Mg17La2 (space group P6_3/mmc), In_Mg (12-fold site), 1 in 34; PBE; lattice parameter a 10.36 angstrom; cell length c 10.13 angstrom; average distance from the dopant site to its 12 nearest neighbors 3.249 angstrom; atomic volume change ΔΩ/Ω_0 -0.226 %
InCu3O2 (space group R-3m); PBEsol; lattice parameter a 5.733 angstrom; cell length c 9.730 angstrom; calculated density 6.069 g/cm3; ⟨d_NN⟩ 1.936 angstrom; minimum nearest-neighbour distance 1.832 angstrom
CsAlO2 (space group Fd-3m), Sn_Al, 1 in 8; PBEsol; lattice parameter a 8.273 angstrom; average distance from the dopant site to its 4 nearest neighbors 2.001 angstrom; atomic volume change ΔΩ/Ω_0 5.756 %
In3NPSb (space group P3m1); PBEsol; lattice parameter a 4.034 angstrom; cell length c 10.41 angstrom
GaInN2 (space group R-3m); PBE; lattice parameter a 3.177 angstrom; cell length c 15.64 angstrom; calculated density 7.744 g/cm3; ⟨d_NN⟩ 2.217 angstrom; minimum nearest-neighbour distance 2.181 angstrom
defect chalcopyrite ZnGa2S4 (space group I-4); PBE; lattice parameter a 5.374 angstrom; cell length c 10.51 angstrom [lab value: a = 5.274, c = 10.44 Å (defect chalcopyrite, 298 K, structure assignment uncertain)]
Cu2ZnO4 (space group Fddd), Ag_Cu, 1 in 8; PBE; lattice parameter a 7.820 angstrom; b-axis length 7.819 angstrom; cell length c 10.99 angstrom; average distance from the dopant site to its 4 nearest neighbors 2.012 angstrom; atomic volume change ΔΩ/Ω_0 2.818 %
RbMnSb (space group P4/nmm), under -1.5% of biaxial strain in the (001) plane (on the ordered crystal's own axes); PBEsol; lattice parameter a 4.497 angstrom; cell length c 8.721 angstrom [lab value: unstrained RbMnSb (P4/nmm): a = 4.733, c = 8.464 Å (diffraction)]
WCr2Si6 (space group C222); PBEsol; lattice parameter a 4.480 angstrom; b-axis length 7.711 angstrom; cell length c 6.415 angstrom
Li3Ag3Cl5Br (space group P3m1), Au substituting for Ag (site 1 of 3), 1 in 9; PBEsol; lattice parameter a 3.706 angstrom; cell length c 18.93 angstrom; average distance from the dopant site to its 6 nearest neighbors 2.772 angstrom; atomic volume change ΔΩ/Ω_0 -0.116 %
HfSnS4 (space group Imma); r2SCAN; lattice parameter a 7.302 angstrom; b-axis length 7.347 angstrom; cell length c 10.50 angstrom
CoSi, film, in (110) orientation,, about 10 Å thick; PBE; lattice parameter a 2.784 angstrom; b-axis length 3.938 angstrom; ⟨d_NN⟩ 2.349 angstrom; z_max − z_min of the atomic positions 8.062 angstrom